DFT results

In3GaTe4 (P-1) / PET-OMat-S (machine-learned potential) / bulk modulus B: 33 GPa
InZr2C MAX phase (#194), neutral point defect Zr_i, supercell of 32 atoms / GGA-PBEsol / DOS within ~0.4 eV of EF: 0.432 states/eV per atom
LiZn3 (P63/mmc) / GGA-PBEsol (remark: doubtful) / DOS within ~0.4 eV of EF: 0.220 states/eV per atom
GdPd3 (Pm-3m) / GGA-PBE / net magnetization: 1.8 μ_B/atom [experiment: saturation moment per atom = 1.75 μB (cubic AuCu3 type, 1.8 K, isothermal magnetisation)]
SnZrSe4 (#10), 2D slab, 2-layer-thick film / LDA (VWN) / theoretical Eg: 0.0 eV
zirconium(IV) selenide, 2D slab / GGA-PBEsol / VBM depth below vacuum: 5.5 eV
rutile germanium(IV) oxide, (001)-oriented surface, 7.3 Å thick / GGA-PBE / surface energy γ: 2.0 J/m²
MoWO6 (#99), Mo-site vanadium, substituted fraction x = 1/4 / PBE0 / theoretical widest gap in the density of states around EF: 1.039 eV / theoretical electronic gap between occupied and empty levels: 0.000 eV